Simulation summary

When KLaHf2O6 (Amm2) is calculated with PBE0@PBE, the calculated minimum direct band gap is 6.444 eV.
We ran DFT-PBEsol on the cerium zirconium oxide Ce3ZrO8 (P4/mmm, No. 123) (started as P4/mmm) and found that its heat of formation is -3.5 eV per atom.
When ordered NbW0.5Mo0.5S4 (Pmm2, No. 25) (-1% biaxial strain in the (010) plane) is calculated with r²SCAN+D3(BJ), the mean atomic volume is 18 Å^3/atom.
When AuCu2In (F-43m) is calculated with DFT-PBE, the crystal density is 11.34 g/cc, the avg. NN distance r_NN is 2.753 Å, the unit-cell parameter a is 6.358 Å and the In-site bond length averaged over the 8 nearest neighbours is 2.753 Å.
When ordered Sn0.5Ge0.5 (I-4m2, No. 119) (+0.8% biaxial strain in the (001) plane) is calculated with DFT-r2SCAN, the mean atomic volume is 29 Å^3/atom.
As measured, TiO2 (P42/mnm) has a volume of 10.39 Å³/atom (diffraction). When TiO2 (Fd-3m) is calculated with DFT-r2SCAN, the mean atomic volume is 24 Å^3/atom.
We ran DFT-PBEsol on Si2GeN4 (P21/m) (-2% uniaxial strain along [010]) and found that its unit-cell parameter a is 7.774 Å, its lattice parameter b is 2.906 Å, its unit-cell edge length c is 7.806 Å, its crystal density is 4.007 g/cc, its avg. NN distance r_NN is 1.744 Å and its d_min(Ge–first shell) is 1.806 Å.
We ran DFT-PBE on yttrium nickel manganite (P-6m2, No. 187) (remark: doubtful) and found that its average DOS within approximately ±0.2 eV of the Fermi level is 0.232 states/eV per atom and its spin polarization ratio near the Fermi energy is 24.57 %.
When the Fe-Pt-Pd-Ni compound Fe2PtPdNi4 (Pmmm, No. 47) is calculated with DFT-PBE, the net spin moment is 1.2 μB per atom.
We ran MACE-MPA-0 (machine-learned potential) on SnGe3 (P63mc) (+1% biaxial strain in the (0001) plane) and found that its E(ε) − E(0) is 1.896 meV/atom and its average in-plane stress (tensile positive) is 1.129 GPa.
When ordered InP0.5Sb0.5 (P3m1, No. 156) (+1.5% uniaxial strain along [0001], other dimensions held) is calculated with DFT (LDA) (remark: without LO-TO splitting), the maximum zone-center phonon frequency (no LO-TO splitting) is 294 1/cm.
When VSi (F-43m) is calculated with DFT-PBE, the average DOS within approximately ±0.4 eV of the Fermi level is 1.349 states/eV per atom, the spin polarization ratio near the Fermi energy is 42.06 %, the highest spin magnetic moment among all atomic sites is 0.608 μ_B and the ΔE relative to Cmmm is 1315 meV/atom.
We ran PBE+D3(BJ) on LaBiSe2Cl2 (P4mm, No. 99) and found that its crystal density is 6.424 g/cc, its avg. NN distance r_NN is 2.851 Å, its unit-cell parameter a is 4.348 Å, its unit-cell edge length c is 7.886 Å and its La-site bond length averaged over the 9 nearest neighbours is 3.039 Å.
When Ga5AlAsSb5 (Cm, No. 8) is calculated with SevenNet-0 (machine-learned potential), the heat of formation is -0.2 eV per atom.
When Cu2ZnGeTe4 (I-42m) (+0.8% biaxial strain in the (001) plane) is calculated with PBE+D3(BJ), the E(ε) − E(0) is 0.605 meV/atom and the average in-plane stress (tensile positive) is 0.459 GPa.
We ran GFN1-xTB (tight binding) on Ge3Si3C (Cm, No. 8) (+2% uniaxial strain along [001]) and found that its average DOS within approximately ±0.4 eV of the Fermi level is 0.107 states/eV per atom.
We ran PBE+D3(BJ) on BiSbSe2Br2 (P21/m, No. 11) and found that its heat of formation is -0.6 eV per atom.
We ran LAK on the Ag-Cu-Pb compound AgCu5Pb2 (Amm2, No. 38) (on the lattice of AgCu5Sn2) and found that its average DOS within approximately ±0.2 eV of the Fermi level is 0.266 states/eV per atom.
In the lab, CaZn2P2 (P-3m1) shows a volume of 19.31 Å³/atom (diffraction). When the calcium zinc phosphide CaZn2P2 (P-3m1, No. 164) is calculated with SCAN, the mean atomic volume is 19 Å^3/atom.
When ordered Sn0.625Si0.375 (P3m1, No. 156) (+1.5% biaxial strain in the (0001) plane, other dimensions held) is calculated with MACE-MPA-0 (machine-learned potential), the E(ε) − E(0) is 4.397 meV/atom and the average in-plane stress (tensile positive) is 1.538 GPa.
We ran DFT (LDA) on B2 PdLi (+2% biaxial strain in the (001) plane) and found that its average DOS within approximately ±0.2 eV of the Fermi level is 0.336 states/eV per atom, its average Fermi velocity is 7.755 10⁵ m/s, its E(ε) − E(0) is 3.055 meV/atom and its average in-plane stress (tensile positive) is 2.223 GPa.
When ordered Hf0.6Zr0.4C (R-3m, No. 166) (+1% uniaxial strain along [0001]) is calculated with PET-OMat-S (machine-learned potential), the E(ε) − E(0) is 1.469 meV/atom and the σ (uniaxial, tension positive) is 3.705 GPa.
When D022 TiAl3 (I4/mmm) (-1.6% uniaxial strain along [110]) is calculated with DFT-PBE (remark: without LO-TO splitting), the maximum zone-center phonon frequency (no LO-TO splitting) is 365 1/cm.
We ran DFT-PBEsol on SnSiO4 (P2) and found that its Sn-site bond length averaged over the 4 nearest neighbours is 1.961 Å.